First-principles data

Formula & Symmetry & System & Functional & Result & measured \\
\hline
Mo2N & I41/amd & - & HSEsol & Mo spin magnetic moment m_s 0.00 Bohr magnetons & - \\
MgS & F-43m & on the r2SCAN structure & evGW0 & calculated lowest direct bandgap 5.77 eV & - \\
B1 TiC & - & - & GGA-PBE & enthalpy of formation -0.83 eV/atom & formation enthalpy = -184.1 kJ/mol, or -0.95401 eV/atom (NaCl type, 298 K) \\
rock-salt CaS & Fm-3m & - & SCAN & a-axis length 5.683 angstrom & a = 5.683 Å (cubic) \\
Sn4As3 & R-3m & - & GGA-PBEsol & a-axis length 4.083 angstrom; length of lattice vector c 35.860 angstrom & a = 4.09, c = 36.06 Å (laitakarite type) \\
potassium red bronze (KMo3O9) & - & - & r2SCAN+D4 & magnetic moment per atom 0.00 μB/atom & - \\
C15 TaV2 & Fd-3m & - & rev-vdW-DF2 & isotropic shear modulus 34.6 GPa; polycrystalline elastic modulus E 98.2 GPa; Poisson's ratio (polycrystalline average) 0.419; C11 260 GPa; C12 174 GPa; C13 174 GPa & shear modulus = 47.8 GPa (10 K, resonant ultrasound spectroscopy), Poisson's ratio = 0.375 (300 K, resonant ultrasound spectroscopy); TaV2 (alloy, Im-3m): Young's modulus = 143.8 GPa (295 K, resonant ultrasound spectroscopy) \\
gamma-Ni2SiO4 & - & - & AM05 & mean atomic volume 9.2 Å³ per atom & volume = 9.30 Å³/atom (296 K, diffraction) \\
perovskite SmScO3 & - & - & SCAN & a-axis length 5.754 angstrom; length of lattice vector b 7.956 angstrom; length of lattice vector c 5.502 angstrom & a = 5.759, b = 7.963, c = 5.528 Å (orthorhombic perovskite, Pnma setting, powder X-ray diffraction, on the paper's own axes) \\
ZrGeTe4 & Cmc21 & - & revTPSS & enthalpy of formation -0.58 eV/atom & - \\
Sc5Pb3 & P63/mcm & - & r²SCAN & length of lattice vector c 6.190 angstrom & a = 8.467, c = 6.158 Å (diffraction) \\
α-quartz-type GaAsO4 & P3121 & - & B3LYP & mean atomic volume 14.8 Å³ per atom & volume = 13.63 Å³/atom (293 K, diffraction) \\